We ran PBE on PtPdSi2 (Pmc2_1) and found that its volume is 15.2 Å^3/atom.

In experiments on Li2O (Fm-3m), the volume is 8.23 Å³/atom (diffraction). When antifluorite lithia is calculated with PBEsol, the volume is 8.4 Å^3/atom.

As measured, NbC (Fm-3m) has a volume of 11.16 Å³/atom (diffraction). We ran PBE on rock-salt NbC (Fm-3m) and found that its volume is 11.3 Å^3/atom.

As measured, Te (P3121) has a volume of 33.94 Å³/atom (diffraction). We ran r²SCAN on tellurium (P3_121) and found that its volume is 35.7 Å^3/atom.

When Co3Al4 (C2/m) is calculated with PBEsol, the volume is 13.8 Å^3/atom.

When GaAl3N4 (Pm) is calculated with PET-OMat-S (machine-learned potential), the volume is 10.9 Å^3/atom.

We ran PET-OMAD-S (machine-learned potential) on In4Sb3P (P-43m) and found that its volume is 32.1 Å^3/atom.

In the lab, Si (Fd-3m) shows a volume of 20.02 Å³/atom (diffraction). We ran LDA on diamond cubic Si (Fd-3m) and found that its volume is 19.8 Å^3/atom.

Measurements on AgAl (R-3m) find a volume of 17.18 Å³/atom (diffraction). We ran PBEsol on AgAl (P-6m2) and found that its volume is 16.2 Å^3/atom.

When Mg2SnSiN4 (I-4) is calculated with SevenNet-0 (machine-learned potential), the volume is 12.6 Å^3/atom.

When HfVTi2Si8 (Cm) is calculated with r²SCAN, the volume is 14.4 Å^3/atom.

Experiment gives BaGeF6 (R-3m) a volume of 13.63 Å³/atom (diffraction). When barium hexafluorogermanate (R-3m) is calculated with PBE, the volume is 14.6 Å^3/atom.

We ran PBE on L1₁-ordered PtCu and found that its volume is 14.0 Å^3/atom.

When FeRuZnGe (I4/mmm) is calculated with PET-OMat-S (machine-learned potential), the volume is 13.3 Å^3/atom.

We ran PBE+D3(BJ) on MoSeTe (Pm) and found that its volume is 22.1 Å^3/atom.

When ZnCd3Te3Se (R3m) is calculated with LDA, the volume is 29.8 Å^3/atom.

We ran PBEsol on SnSi2Ge3 (P3m1) and found that its volume is 23.7 Å^3/atom.

When KRbCrF6 (F-43m) is calculated with LAK, the volume is 15.5 Å^3/atom.

We ran PBE on Sc4GaN5 (C2/m) and found that its volume is 11.2 Å^3/atom.

When stannite copper cadmium germanium selenide is calculated with PBEsol, the volume is 22.7 Å^3/atom.

We ran MACE-MPA-0 (machine-learned potential) on Co4HfZrSi4 (C2/m) and found that its volume is 13.5 Å^3/atom.

We ran MACE-MPA-0+D3(BJ) (machine-learned potential) on In3GaSe4 (P3m1) and found that its volume is 28.9 Å^3/atom.

We ran PBEsol on HfWN2 (P-6) and found that its volume is 11.4 Å^3/atom.

We ran PBEsol on Zn2SeS (Cm) and found that its volume is 20.8 Å^3/atom.